Computed values

We ran r2SCAN on TiPdGe (F-43m) (-0.75% biaxial strain in the (110) plane) and found that its ρ_calc is 7.322 g/cm³, its mean nearest-neighbour distance is 2.550 angstrom, its smallest first-neighbour distance of palladium is 2.550 angstrom, its maximum distance from Pd to its first-shell neighbors is 2.564 angstrom and its strain component in the direction normal to (110) is 0.649 %. When Sr3BrCl5 (Amm2, orthorhombic) is calculated with r2SCAN, the ρ_calc is 3.516 g/cm³, the mean nearest-neighbour distance is 2.985 angstrom, the cell length a is 4.529 angstrom, the b is 12.97 angstrom, the unit-cell parameter c is 8.361 angstrom and the average nearest-neighbor distance at the 9-coordinate Sr site is 3.179 angstrom. We ran PBEsol on SrLaZn3In (P3m1, trigonal) and found that its ρ_calc is 6.034 g/cm³, its mean nearest-neighbour distance is 2.903 angstrom, its cell length a is 4.690 angstrom, its unit-cell parameter c is 7.765 angstrom and its average nearest-neighbor distance at the 14-coordinate Sr site is 3.558 angstrom. When ordered WSe1.5Te0.5 (Cm, monoclinic) is calculated with r²SCAN+D3(BJ), the ρ_calc is 9.257 g/cm³, the mean nearest-neighbour distance is 2.560 angstrom and the average distance d_avg from Se to the 3 nearest atoms is 2.534 angstrom. When Na7SbO6 (R3, rhombohedral) is calculated with r2SCAN, the ρ_calc is 3.476 g/cm³, the mean nearest-neighbour distance is 2.152 angstrom, the cell length a is 6.415 angstrom, the unit-cell parameter c is 15.23 angstrom and the average nearest-neighbor distance at the 6-coordinate Sb site is 2.046 angstrom. When InAl2As2Bi (Pm, monoclinic) is calculated with r2SCAN, the ρ_calc is 5.336 g/cm³, the mean nearest-neighbour distance is 2.558 angstrom, the cell length a is 7.424 angstrom, the b is 4.236 angstrom, the unit-cell parameter c is 10.44 angstrom and the conventional unit cell angle β is 90.42 °. When Ag2BaGeCl6 (R3, rhombohedral) is calculated with r2SCAN, the ρ_calc is 3.811 g/cm³, the mean nearest-neighbour distance is 2.633 angstrom, the cell length a is 7.175 angstrom, the unit-cell parameter c is 18.72 angstrom and the average nearest-neighbor distance at the 6-coordinate Ba site is 3.097 angstrom. We ran r2SCAN on TaAu4 (I4/m, tetragonal) and found that its ρ_calc is 18.60 g/cm³, its mean nearest-neighbour distance is 2.832 angstrom, its cell length a is 6.390 angstrom, its unit-cell parameter c is 4.237 angstrom and its average nearest-neighbor distance at the 12-coordinate Ta site is 2.889 angstrom. When Na2In3Br5 (C2/m) is calculated with r2SCAN, the ρ_calc is 4.084 g/cm³, the mean nearest-neighbour distance is 3.034 angstrom, the cell length a is 14.60 angstrom, the b is 4.442 angstrom, the unit-cell parameter c is 11.50 angstrom and the conventional unit cell angle β is 120.5 °. We ran r2SCAN on Ta2Pb (I4/mmm, tetragonal) and found that its ρ_calc is 15.94 g/cm³, its mean nearest-neighbour distance is 2.911 angstrom, its cell length a is 3.578 angstrom, its unit-cell parameter c is 9.263 angstrom and its average nearest-neighbor distance at the 10-coordinate Pb site is 3.010 angstrom. When BaMgTe2 (R-3m, rhombohedral) is calculated with r2SCAN, the ρ_calc is 5.031 g/cm³, the mean nearest-neighbour distance is 3.168 angstrom, the cell length a is 4.582 angstrom, the unit-cell parameter c is 22.70 angstrom and the average nearest-neighbor distance at the 6-coordinate Ba site is 3.455 angstrom. When Hf2ZrTe3S2Se (Cm, monoclinic) is calculated with r²SCAN+D3(BJ), the ρ_calc is 6.438 g/cm³, the mean nearest-neighbour distance is 2.663 angstrom, the cell length a is 14.46 angstrom, the b is 3.824 angstrom, the unit-cell parameter c is 9.667 angstrom and the conventional unit cell angle β is 110.0 °. When YZn (Pm-3m) is measured, a = 3.578 Å (diffraction). We ran PBEsol on B2 YZn (Pm-3m) and found that its ρ_calc is 5.867 g/cm³, its mean nearest-neighbour distance is 3.050 angstrom, its cell length a is 3.521 angstrom and its average nearest-neighbor distance at the 8-coordinate Y site is 3.050 angstrom. We ran PBEsol on PrPdSn (P-62m, hexagonal) and found that its ρ_calc is 9.143 g/cm³, its mean nearest-neighbour distance is 2.885 angstrom, its cell length a is 7.497 angstrom, its unit-cell parameter c is 4.097 angstrom and its average nearest-neighbor distance at the 11-coordinate Pr site is 3.218 angstrom. When LiClF6 (R-3, rhombohedral) is calculated with PBEsol (remark: doubtful), the ρ_calc is 1.910 g/cm³, the cell length a is 9.433 angstrom and the average nearest-neighbor distance at the 12-coordinate Li site is 2.827 angstrom. We ran r2SCAN on Mg3ZnO (Pm-3m, cubic) and found that its ρ_calc is 3.403 g/cm³, its mean nearest-neighbour distance is 2.286 angstrom, its cell length a is 4.223 angstrom and its average nearest-neighbor distance at the 2-coordinate Mg site is 2.111 angstrom. When VPtTe4 (P-3m1) is calculated with r²SCAN+rVV10, the ρ_calc is 8.148 g/cm³, the mean nearest-neighbour distance is 2.714 angstrom, the cell length a is 3.955 angstrom, the unit-cell parameter c is 11.38 angstrom and the average nearest-neighbor distance at the 6-coordinate V site is 2.750 angstrom. We ran r2SCAN on BeHg3S4 (P-43m, cubic) and found that its ρ_calc is 6.818 g/cm³, its mean nearest-neighbour distance is 2.299 angstrom, its cell length a is 5.646 angstrom and its average distance from S to the nearest atom is 2.141 angstrom. We ran PBEsol on LuMo2Si2 (I4/mmm, tetragonal) and found that its ρ_calc is 8.391 g/cm³, its mean nearest-neighbour distance is 2.537 angstrom, its cell length a is 3.893 angstrom, its unit-cell parameter c is 11.05 angstrom and its average nearest-neighbor distance at the 8-coordinate Mo site is 2.635 angstrom. When MgAl2Se3S (Cm, monoclinic) is calculated with r2SCAN, the ρ_calc is 3.372 g/cm³, the mean nearest-neighbour distance is 2.361 angstrom, the cell length a is 7.664 angstrom, the b is 7.586 angstrom, the unit-cell parameter c is 5.883 angstrom and the conventional unit cell angle β is 91.05 °. We ran r2SCAN on MgHf3As4 (Pm-3m, cubic) and found that its ρ_calc is 8.961 g/cm³, its mean nearest-neighbour distance is 2.710 angstrom, its cell length a is 5.421 angstrom and its average nearest-neighbor distance at the 6-coordinate As site is 2.710 angstrom. When ZrVSn (P4/nmm, tetragonal) is calculated with r2SCAN, the ρ_calc is 7.394 g/cm³, the mean nearest-neighbour distance is 2.789 angstrom, the cell length a is 3.894 angstrom, the unit-cell parameter c is 7.728 angstrom and the average nearest-neighbor distance at the 9-coordinate Sn site is 2.835 angstrom. Experiment gives MgS (Fm-3m) a density of 2.7 g/cm³. When magnesium sulphide (MgS) (P4_2/mnm, tetragonal) is calculated with HSE06, the ρ_calc is 1.980 g/cm³, the mean nearest-neighbour distance is 2.431 angstrom, the cell length a is 6.829 angstrom, the unit-cell parameter c is 4.055 angstrom and the average nearest-neighbor distance at the 4-coordinate S site is 2.450 angstrom. When CoNi2RhAl4 (Pmmm, orthorhombic) is calculated with r2SCAN, the ρ_calc is 6.674 g/cm³, the mean nearest-neighbour distance is 2.481 angstrom, the cell length a is 2.882 angstrom, the b is 5.769 angstrom, the unit-cell parameter c is 5.793 angstrom and the average nearest-neighbor distance at the 14-coordinate Rh site is 2.690 angstrom.